Calculated properties

Task: estimate the TASK result for orthorhombic IrAsTe in Pca21 (-2.25% uniaxial strain along [010], other dimensions held).
Answer: directional harmonic mean hole mass ⟨1/m_h*⟩⁻¹ 0.315 m₀ and median ħω of optical transitions 4.330 eV

Task: estimate the PET-OMat-S (machine-learned potential) result for Hf2Si in I4/mcm (+1.5% uniaxial strain along [100]).
Answer: atomic volume 18.8 Å^3/atom

Task: estimate the MS1 result for orthorhombic Co2Ca2SiN in Immm (-1% biaxial strain in the (010) plane).
Answer: average DOS within approximately ±0.2 eV of the Fermi level 0.467 states/eV per atom

Task: estimate the DFT-r2SCAN result for tetragonal Pt4TaCa2Si3 in P-4m2.
Answer: a-axis length 4.135 Å, c-axis length 10.53 Å, volumetric mass density 10.38 g/cm3 and average nearest-neighbour interatomic distance 2.589 Å

Task: estimate the DFT-PBEsol result for monoclinic MgSr2O2I2 in C2/m (-1% biaxial strain in the (001) plane).
Answer: atomic volume 23.9 Å^3/atom

Task: estimate the r²SCAN+D3(BJ)-ATM result for monoclinic Sn2Cu3Pd4 in C2/m (-1% biaxial strain in the (100) plane).
Answer: atomic volume 14.7 Å^3/atom

Task: estimate the PET-OMat-S (machine-learned potential) result for trigonal FeBaS2O8 in P-3m1 (-0.75% uniaxial strain along [0001]).
Answer: strain energy 0.146 meV/atom and uniaxial normal stress (compression negative) -0.391 GPa

Task: estimate the PET-MAD-S 1.6 (machine-learned potential) result for dhcp aluminum (+2.25% biaxial strain in the (0001) plane, other dimensions held) (remark: without LO-TO splitting).
Answer: top zone-centre optical mode 322 cm⁻¹

Q: What does PET-OMat-S (machine-learned potential) give for orthorhombic Hg2ZnMgSeTe3 in Amm2?
A: The transverse elastic wave velocity in the polycrystal is 1.589 km/s and the θ_D from the mean sound velocity is 166.0 K.

Task: estimate the PET-OMat-S (machine-learned potential) result for rhombohedral SnCo4 in R-3m.
Answer: enthalpy of formation 0.44 eV per atom

Task: estimate the r²SCANh result for C4H6N6S3 in C2/c.
Answer: theoretical E_g (direct) 2.752 eV

Q: What does rev-vdW-DF2 give for orthorhombic CuSnCd2Se4 in Imm2?
A: The atomic volume is 24.0 Å^3/atom.

Task: estimate the DFT-PBEsol result for PtAgCuAl in Pmmm.
Answer: enthalpy of formation -0.37 eV per atom

Task: estimate the DFT-r2SCAN result for trigonal CSi5 in P3m1.
Answer: enthalpy of formation 0.25 eV per atom

Task: estimate the DFT-r2SCAN result for monoclinic Nb3Ta2Te4 in Cm (remark: doubtful: it relaxed to a cell whose proportions differ from the given one's by over 8%).
Answer: enthalpy of formation -0.36 eV per atom

Task: estimate the rSCAN result for In4GaScP6 in Pmm2.
Answer: average electron effective mass 0.19 m₀

Task: estimate the DD-RSH-CAM result for tetragonal C5H12Se4 in I-4.
Answer: theoretical energy band gap 6.17 eV

Q: What does rMS-RPBEl give for orthorhombic Ni4PdPtMn2 in Pmm2?
A: The average DOS within approximately ±0.2 eV of the Fermi level is 0.559 states/eV per atom, the spin polarization near the Fermi level is -19.81 % and the maximum local spin moment is 3.719 μB.

Q: What does DFT (LDA) give for wurtzite cadmium telluride (+1.2% shear strain between [11-20] and [1-100])?
A: The directional harmonic mean hole mass ⟨1/m_h*⟩⁻¹ is 0.163 m₀, the strain energy is 0.197 meV/atom and the shear stress τ is 0.156 GPa.
Measurements on unstrained CdTe (F-43m) find a hole mass of 0.63 m_e.

Task: estimate the vdW-DF result for orthorhombic NiPt6Co4Fe in Pmm2.
Answer: average DOS within approximately ±0.4 eV of the Fermi level 1.134 states/eV per atom, spin polarization near the Fermi level -51.52 % and maximum local spin moment 2.956 μB

Task: estimate the DFT-PBEsol result for trigonal W2MoTa3C3 in P3m1.
Answer: compression modulus 295 GPa

Task: estimate the sX-LDA result for cubic TaYMgSrO6 in F-43m (on the lattice of BaMgYTaO6).
Answer: theoretical E_g (direct) 4.364 eV

Q: What does DFT-HSE06 give for tetragonal V2Sr3Se7 in I4/mmm (at 4.5 GPa)?
A: The theoretical energy band gap is 0.00 eV.

Task: estimate the DFT-PBEsol result for monoclinic GaAl3PAs3 in Cm.
Answer: directional harmonic mean hole mass ⟨1/m_h*⟩⁻¹ 0.225 m₀

Q: What does DFT-r2SCAN give for tetragonal CoNi3Mn in I4mm (remark: doubtful: the cells may be in different spin or electronic states, so their differences needn't come from the stated change)?
A: The volumetric mass density is 8.447 g/cm3.

Task: estimate the vdW-DF-cx result for trigonal NbTiC in P3m1 (P3m1 order with 50% unlike pairs) (remark: doubtful: it includes the strain energy of another functional's geometry).
Answer: total energy with respect to the P-3m1 configuration with 12% unlike-atom pairs 1.023 meV/atom

Task: estimate the DFT (LDA) result for SiZr3O8 in P-4m2 (remark: doubtful: it includes the strain energy of another functional's geometry).
Answer: enthalpy of formation -3.37 eV per atom

Task: estimate the DFT-r2SCAN result for triclinic Cr10WRe in P-1 (+2% biaxial strain in the (001) plane).
Answer: a-axis length 4.881 Å, b 5.903 Å, c-axis length 6.246 Å, volumetric mass density 9.952 g/cm3, average nearest-neighbour interatomic distance 2.476 Å and shortest Re–X distance (X in the first shell) 2.536 Å

Q: What does DFT-r2SCAN give for LiTiSe2 in R-3m (on the lattice of LiCrSe2)?
A: The total magnetic moment per atom is 0.25 μ_B/atom.

Task: estimate the DFT-PBEsol result for rhombohedral Ti3La4O12 in R-3 (at 6 GPa).
Answer: atomic volume 11.7 Å^3/atom
When Ti3La4O12 (R-3) at ambient pressure is measured, the volume is 12.33 Å³/atom (diffraction).

Task: estimate the EAM (force field) result for CoPtCu6 in P-6m2.
Answer: elastic stiffness c44 42.38 GPa, Hill-averaged Poisson ratio 0.334, aggregate compressional wave velocity V_P 4.390 km/s, transverse elastic wave velocity in the polycrystal 2.193 km/s and θ_D from the mean sound velocity 323.1 K

Task: estimate the DFT-PBEsol result for orthorhombic AlCr5V6 in Immm.
Answer: θ_D from the mean sound velocity 466.3 K